- Mg2SiO4 (dimagnesium silicate) in P-3m1, Ta_Mg center (site 1 of 2), 1 in 8: r2SCAN (remark: doubtful: two programs disagree under PBEsol) highest spin moment of any atom 1.597 μB
- sillimanite (Al2SiO5), Cr_Al center (6-fold site), 1 in 8: HSE06 calculated largest gap near EF 5.217 eV, calculated E_gap (HOMO-LUMO) 5.217 eV, net spin magnetic moment per cell 3 μB, highest spin moment of any atom 2.587 μB [expt.: undoped Al2SiO5 (Pnma): band gap = 9.1 eV (single crystal, XPS valence edge plus core-level electron energy loss onset)]
- rhombohedral perovskite LaCuO3, W_La center, 1 in 8: v2-sregTM average DOS within approximately ±0.4 eV of the Fermi level 0.282 states/eV per atom
- TiMoAlN in P6_3mc, W_Mo center, 1 in 8: r2SCAN average DOS within approximately ±0.4 eV of the Fermi level 0.552 states/eV per atom
- Hf6Zr2N in Fm-3m: HSE06 calculated Eg 0.0 eV
- Ta5Rh4Pt in P4/mmm: PBEsol ΔHf -0.5 eV atom⁻¹
- Sc4Ru2ZnGa in R-3m, Al_Zn center, 1 in 4: r2SCAN cell parameter a 4.612 Å, length of lattice vector c 22.61 Å, average bond length at the dopant site (8 nearest neighbors) 2.844 Å, per-atom volume change ΔV/V0 0.343 %
- InGa2Te3, neutral Te vacancy (site 2 of 6) in a sheet, 36-atom cell: r²SCAN-L (remark: doubtful) valence band maximum below the vacuum level 5.2 eV